formula, space group, method, remark, result, experiment
MAX-phase Cr2AlC, -, vdW-DF2, -, atomic volume 11.7 Å3/atom, -
Ag2Mo2O7 (silver molybdenum oxide), "P-1, No. 2", HSE06, it relaxed far from the starting structure, lattice parameter a 6.036 angstrom; lattice parameter b 7.702 angstrom; unit cell dimension c 7.700 angstrom; angle between the b and c axes 117.19 degrees; lattice angle β 91.74 degrees; γ 95.65 degrees, "a = 6.091, b = 7.459, c = 7.667 Å (single crystal, 150 K, single-crystal XRD, on the paper's own axes)"